{"compound": "α-Ta5Si3", "space_group": "I4/mcm", "method": "optB88-vdW", "cell volume per atom [A^3/atom]": 16.0, "measured": "volume 15.76 Å³/atom (diffraction)"}
{"compound": "monoclinic As₂Te₃", "method": "optB88-vdW", "computed minimum direct energy gap [eV]": 0.46, "measured": "band gap 1.0 eV (monoclinic, 0 K)"}
{"compound": "chalcopyrite CdSnP2", "space_group": "I-42d", "method": "DFT-r2SCAN", "energy required to separate the solid into free neutral atoms [eV per atom]": 2.95}
{"compound": "AgBiP2Se6", "space_group": "R-3", "method": "DFT-r2SCAN", "formation energy per atom [eV per atom]": -0.24}